Calculated properties

Compound, Symmetry, Case, experiment, Theory, Remark, Result
V3B4, Immm, "(0 1 0) facet, 7.5 Å slab", -, HSE06 hybrid DFT, -, vacuum work function 4.64 eV
ordered Mg0.5Cd0.25Zn0.25O, Cm, "(0 1 0) facet, 6.7 Å slab", -, HSE06 hybrid DFT, -, IP 6.56 eV
RbLiBr2, P4/nmm, "(100) surface, 10.0 Å film", -, WC, -, EA 1.96 eV
Zr2TiZn3, P4/mmm, "(1 0 1) facet, 12.2 Å slab", -, PET-MAD-S 1.6 (machine-learned potential), -, E_surf 2.06 J m-2
PbBi2Te2Se2, P2/m, -, -, GFN1-xTB (tight binding), -, Voigt–Reuss–Hill shear modulus 23.31 GPa; E_VRH 61.37 GPa; frequency of the highest optical mode at Γ in the computed cell 205.4 1/cm; energy relative to the composition-weighted average of PbBi2Te4 and PbBi2Se4 in their R-3m forms 13.14 meV atom⁻¹; Poisson's ratio (Voigt–Reuss–Hill average) 0.316
ordered In0.6Al0.4P0.4As0.6, Imm2, "neutral As antisite on the Al site (As_Al) (next to 4 As), 30-atom supercell, elemental reference states", -, HSE06 hybrid DFT, doubtful: it includes the strain energy of another functional's geometry, defect formation energy 2.66 eV
Ca3PdCu, P2_1/m, "(0 1 0) facet, 4.2 Å slab", -, GGA-PBEsol, -, density of states within about 0.2 eV of the Fermi energy 0.654 states/eV per atom
YVO4, I41/amd, -, "optical gap = 3.7 eV (powder, 295 K, inflection point of the photoluminescence excitation edge)", DD-PBE0, -, computed largest energy gap near the Fermi level 5.393 eV; computed energy of the lowest unoccupied state relative to the highest occupied state 5.393 eV
Mg4Pt5Al, P4/mmm, "Ga substituting for Al (Ga_Al), on 1 of 4 sublattice sites", -, HISS, -, density of states within about 0.4 eV of the Fermi energy 0.193 states/eV per atom
ordered InTe0.375Se0.5S0.125, P3m1, "neutral In vacancy (V_In) (site 4 of 8), 48 atoms per supercell", -, rVV10, doubtful, total spin moment per cell 0.424 μB; maximum site-projected spin moment 0.043 μB
Mg2PdNi, P4/mmm, "Al substituting for Mg (Al_Mg), on 1 of 16 sublattice sites", -, r2SCAN meta-GGA, -, a-axis length 4.214 angstrom; lattice constant c 3.292 angstrom; average of the 12 shortest interatomic distances from the doping site 2.723 angstrom; per-atom volume change ΔV/V_0 -0.865 %
Ca3Mg3In2Ga, -, "(10-10) slab, ~14 Å thick, indexed on the ordered crystal's axes, outermost Ca replaced by Ba", -, HSE06 hybrid DFT, -, computed energy gap 0.00 eV